DFT results

We ran Buckingham (force field) on TiO2 (Fd-3m) (-2.4% uniaxial strain along [001], other dimensions held) and found that its total energy per atom referenced to zero strain is 4.077 meV per atom and its uniaxial stress σ (positive in tension) is -2.152 GPa.

We ran r2SCAN meta-GGA on Ba2Sr2Sn3Si5 (Cm) (biaxial ε∥ = -3%, (001) plane) (remark: doubtful) and found that its total energy per atom referenced to zero strain is 19.82 meV per atom.

We ran GGA-PBEsol on ordered GaAs0.25Sb0.75 (R3m) (biaxial ε∥ = +1.5%, (0001) plane) and found that its total energy per atom referenced to zero strain is 4.172 meV per atom and its mean in-plane stress σ∥ (positive = tensile) is 1.694 GPa.

When ordered Sn0.7Si0.3 (R3m) is calculated with SevenNet-l3i5 (machine-learned potential), the bulk modulus B0 is 42 GPa.

When hexagonal close-packed Mo is calculated with GGA-PBE, the volume per atom is 16.1 Å³ per atom. In experiments on Mo (Im-3m), the volume is 15.58 Å³/atom (diffraction).

We ran PET-OMat-S (machine-learned potential) on RuCoPdSi6 (I4mm) and found that its isotropic shear modulus μ (Hill approximation) is 33.74 GPa, its VRH-averaged elastic modulus E is 93.89 GPa, its elastic constant C11 is 186.5 GPa, its elastic constant C12 is 102.9 GPa, its elastic constant C13 is 136.2 GPa and its elastic constant C33 is 175.4 GPa.

We ran PET-OMAD-S (machine-learned potential) on hcp Y (P63/mmc) and found that its volume per atom is 31.3 Å³ per atom. As measured, it has a volume of 33.01 Å³/atom (diffraction).

We ran GGA-PBE on TiWO5 (Pmn2_1) (biaxial ε∥ = +2.4%, (001) plane) and found that its total energy per atom referenced to zero strain is 9.728 meV per atom and its mean in-plane stress σ∥ (positive = tensile) is 4.733 GPa.